Calculated properties

crystal & symmetry & case & method & volume [Å³ per atom] & measured \\
\hline
Zr4PtZn & C2/m & +1% uniaxial strain along [100] & PET-OMat-S (machine-learned potential) & 20.3 & - \\
Ti₃ZrO₈ & P2, monoclinic & - & GFN1-xTB (tight binding) & 9.7 & - \\
wurtzite cadmium telluride & - & - & Stillinger-Weber (force field) & 34.0 & CdTe (F-43m): volume = 34.01 Å³/atom (diffraction) \\
In & I4/mmm & at 8 GPa & PBE & 23.5 & In (I4/mmm) at ambient pressure: volume = 25.49 Å³/atom (diffraction) \\
SnAl₂MgO₆ & P3̄m1, trigonal & -3% (0001) biaxial strain & MACE-MPA-0+D3(BJ) (machine-learned potential) & 10.8 & - \\
PbMg & Pmma, orthorhombic & under uniaxial strain of +1% in the [010] direction & PBE & 26.9 & - \\
SnSi₃O₈ & C2, monoclinic & - & rigid-ion Morse (force field) & 14.8 & - \\
AlCd & R3̄m, rhombohedral & - & PBEsol & 19.0 & - \\